Calculated properties

Ta2W4CN5 (P3m1, #156) / r2SCAN / ρ_calc 15.67 g/cm3 / nearest-neighbor distance averaged over all atoms 2.194 Å / a-axis lattice constant 2.875 Å / unit-cell edge length c 17.46 Å / avg. NN distance at the W site (6 neighbors) 2.197 Å
YNbInC (P6_3mc, #186) / PBE / formation energy -0.46 eV per atom
ordered Hf0.5Ti0.5O2 (P-4m2, #115) / r2SCAN (remark: doubtful) / direction-averaged hole mass mh (harmonic mean) 1.228 m_e
NbWMo2 (Cmm2), -1.5% uniaxial strain along [100] / PET-OMat-S (machine-learned potential) / energy relative to the unstrained structure 3.844 meV per atom / uniaxial stress (tension positive) -5.030 GPa
trigonal Te (P3121), at 3 GPa / PET-OMat-S+D3(BJ) (machine-learned potential) / lowest q = 0 optical phonon frequency ν_opt (minus sign if imaginary) 69.61 1/cm
Ca2Ti2MnO8 (C2/m, #12), biaxially strained by +2% in the (001) plane / r²SCANh / net spin moment 0.23 μB/atom
ordered In0.5Al0.5YN2 (P-4m2, #115) / PBE / ρ_calc 5.123 g/cm3 / nearest-neighbor distance averaged over all atoms 2.136 Å / a-axis lattice constant 3.736 Å / unit-cell edge length c 8.722 Å / avg. NN distance at the Y site (4 neighbors) 2.257 Å
BaAg2ZrTe4 (Cmm2), at 4 GPa / PBE / calculated minimum direct band gap 1.066 eV
Sc5AlIn2N8 (P2), -2.25% biaxial strain in the (001) plane / HSE06 / calculated energy gap 2.45 eV
Sr2Pd2In (C2/c, #15) / PET-OMat-S (machine-learned potential) / volume per atom 26.4 Å^3/atom; vs expt.: volume 25.54 Å³/atom (diffraction)
ferroelectric lithium tantalate (R3c, #161) / LDA / formation energy -3.04 eV per atom; vs expt.: formation enthalpy -1416 kJ/mol (rhombohedral, powder, 298 K, oxide melt solution calorimetry with thermochemical cycle)
K2YAgBr6 (Fm-3m, #225) / PW91 (remark: doubtful: it includes the strain energy of another functional's geometry) / formation energy -1.63 eV per atom
ordered InTe0.5Se0.5 (P6_3mc, #186) / LDA (remark: doubtful: the gap is so narrow that the bands may be crossed or inverted) / calculated energy gap 0.05 eV
MnPtNi6 (Fm-3m, #225) / PBE (remark: doubtful) / spin polarization near EF -52.46 %
vanadyl phosphate (VPO5) (C2/c, #15) / PBEsol / volume per atom 11.4 Å^3/atom; vs expt.: VPO5 (Pnma): volume 11.87 Å³/atom (diffraction)
ordered Ge0.25Si0.75 (P3m1, #156), biaxially strained by -1.2% in the (0001) plane / GFN1-xTB (tight binding) / calculated minimum direct band gap 0.746 eV
potassium hexafluoronickelate(IV) (K2NiF6) (Fm-3m, #225) / PW91 / calculated minimum direct band gap 1.566 eV
antimony trisulfide (Sb2S3) (R-3m, #166), biaxially strained by -1.2% in the (0001) plane / LDA / calculated energy gap 0.17 eV; vs expt.: unstrained Sb2S3 (orthorhombic stibnite, Pnma): band gap 1.7 eV (single crystal, optical absorption)
ordered Ba0.5Sr0.5HfO3 (P4/mmm, #123), +2% biaxial strain parallel to (001), zero out-of-plane strain / HSE06@PBE / calculated minimum direct band gap 5.543 eV
SnMoSe4 (P2/m) / r2SCAN / density of states within about 0.2 eV of the Fermi energy 0.494 states/eV per atom
3R-LaCuO2 / LAK (remark: doubtful: it includes the strain energy of another functional's geometry) / formation energy -2.68 eV per atom
RbLiF2 (C2/c), +0.8% uniaxial strain along [100] / PBEsol / a-axis lattice constant 5.833 Å / b-axis lattice constant 11.09 Å / unit-cell edge length c 7.762 Å / ρ_calc 3.471 g/cm3 / nearest-neighbor distance averaged over all atoms 2.074 Å / minimum distance from Li to its nearest neighbors 1.810 Å; vs expt.: RbLiF2 (C2/c): a = 5.83, b = 11.16, c = 7.86 Å (diffraction, on the paper's own axes)
3R-tungsten disulfide / LDA / lowest q = 0 optical phonon frequency ν_opt (minus sign if imaginary) 300.3 1/cm
PbMnI4 (R-3m, #166) / LDA / calculated energy gap 1.36 eV
Cs2FeGaS4 (C2, #5) / LDA / a-axis lattice constant 7.184 Å / b-axis lattice constant 11.74 Å / unit-cell edge length c 5.617 Å / ρ_calc 3.944 g/cm3 / nearest-neighbor distance averaged over all atoms 2.552 Å / angle between the a and c axes of the conventional cell 112.6 deg
ordered W0.25Mo0.75Se0.5Te1.5 (Imm2, #44), sheared by +2.25% between the [001] and [100] axes / rVV10 / energy relative to the unstrained structure 1.886 meV per atom / shear stress 1.059 GPa
ordered Mg0.25Cd0.25Zn0.5O (Amm2, #38) / PET-OMat-S (machine-learned potential) (remark: without LO-TO splitting) / top zone-centre optical mode 556 1/cm
TaCrN2 (P3m1) / PBEsol / net spin moment 0.32 μB/atom
HfReS3Se (P3m1, #156), sheared by +3% between the [1-100] and [0001] axes / rev-vdW-DF2 / density of states within about 0.2 eV of the Fermi energy 0.456 states/eV per atom
LaMn2Si2 (I4/mmm), +1.5% biaxial strain in the (001) plane / PBEsol / density of states within about 0.2 eV of the Fermi energy 0.603 states/eV per atom / spin polarization near EF -12.49 % / maximum atom-resolved spin moment 1.768 Bohr magnetons / energy relative to the unstrained structure 4.282 meV per atom / average in-plane stress (tensile positive) 2.875 GPa; vs expt.: unstrained LaMn2Si2 (I4/mmm): ordered moment 2.4 μB (for Mn, roughly, the total moment in a canted structure, at 2 K, by neutron diffraction)
NiAs-type MnSe (P63/mmc), -0.5% uniaxial strain along [1-100] / PBE / volume per atom 19.1 Å^3/atom; vs expt.: unstrained MnSe (P63mc): volume 24.70 Å³/atom (diffraction)
WVO4 (Cmmm, #65) / MACE-MPA-0 (machine-learned potential) (remark: not the ground state; doubtful: it relaxed to a cell whose proportions differ from the given one's by over 8%; without LO-TO splitting) / top zone-centre optical mode 787 1/cm